Task: estimate the r2SCAN+D3(BJ) result for Ba4MgS5 in R-3m, No. 166.
Answer: electron effective mass 0.48 electron masses

Task: estimate the WC result for TaCuGe in P63/mmc.
Answer: density of states within about 0.2 eV of the Fermi level 0.692 states/eV per atom

Q: What does N12 give for BaMnGa2Ge in P4/mmm, No. 123 (+2.4% biaxial strain parallel to (100), zero out-of-plane strain)?
A: The density of states within about 0.2 eV of the Fermi level is 0.457 states/eV per atom, the energy relative to the unstrained cell is 15.98 meV/atom and the mean in-plane stress, positive in tension is 5.050 GPa.

Q: What does evGW@r2SCAN give for Na2Mg2Si2O7 in P-31m, No. 162?
A: The calculated smallest direct gap is 7.894 eV.

Q: What does r2SCAN+D3(BJ) give for Y2Na2S2TeSe in Amm2?
A: The hole mass (harmonic mean over directions) is 0.386 m_e, the highest zone-centre vibration of the computed cell is 309.5 cm⁻¹ and the energy of mixing from YNaSSe and YNaSTe in the Cmmm structure is 2.751 meV/atom.

Q: What does GGA-PBEsol give for Cu2HgSnSe2Te2 in Fmm2, No. 42 (uniaxial strain ε = +0.5% along [010])?
A: The density of states within about 0.2 eV of the Fermi level is 0.109 states/eV per atom, the energy relative to the unstrained cell is 0.118 meV/atom and the uniaxial stress, positive in tension is 0.257 GPa.

Q: What does r²SCAN give for SrBeSbH in P3m1, No. 156 (uniaxial strain ε = -1.5% along [0001])?
A: The energy relative to the unstrained cell is 1.088 meV/atom and the uniaxial stress, positive in tension is -1.212 GPa.

Task: estimate the WC result for TaVIr2 in I-4m2, No. 119 (in the unit cell of TaCoIr2).
Answer: density of states within about 0.2 eV of the Fermi level 0.878 states/eV per atom and mean Fermi velocity 3.502 10⁵ m/s

Experiment gives unstrained Ba3Lu4O9 (R3) a band gap of 5.64 eV (powder, diffuse reflectance).
Task: estimate the HSE06 result for Ba3Lu4O9 in R3, No. 146 (uniaxial strain ε = +1.5% along [1-100]).
Answer: calculated band gap 4.96 eV

Task: estimate the r2SCAN+rVV10 result for Ca4PbTe5 in I4/mmm, No. 139.
Answer: formation energy -1.63 eV per atom

Task: estimate the MACE-MPA-0 (machine-learned potential) result for NbCu2 in P6/mmm, No. 191.
Answer: shear modulus (Hill average) 59.84 GPa, Young's modulus (Hill average) 161.7 GPa, elastic constant C11 294.4 GPa, elastic constant C12 119.5 GPa, elastic constant C13 128.2 GPa and elastic constant C33 289.4 GPa

Q: What does r²SCAN give for La2HfZrO7 in Cm, No. 8?
A: The volume is 18.1 Å³ per atom.

Q: What does r2SCAN-L give for LuWO4 in Cmmm?
A: The volume is 12.7 Å³ per atom.

Q: What does MACE-MPA-0 (machine-learned potential) give for Na2CoSnI6 in R3, No. 146 (remark: without LO-TO splitting)?
A: The highest zone-center phonon is 124 cm⁻¹.

Q: What does r2SCAN0 give for ordered Mg0.5Cd0.25Hg0.25Te in Pm, No. 6?
A: The volume is 34.2 Å³ per atom.

Task: estimate the rVV10 result for HfSnS4 in C2/m, No. 12.
Answer: lowest optical phonon at the zone centre (negative if imaginary) 35.41 cm⁻¹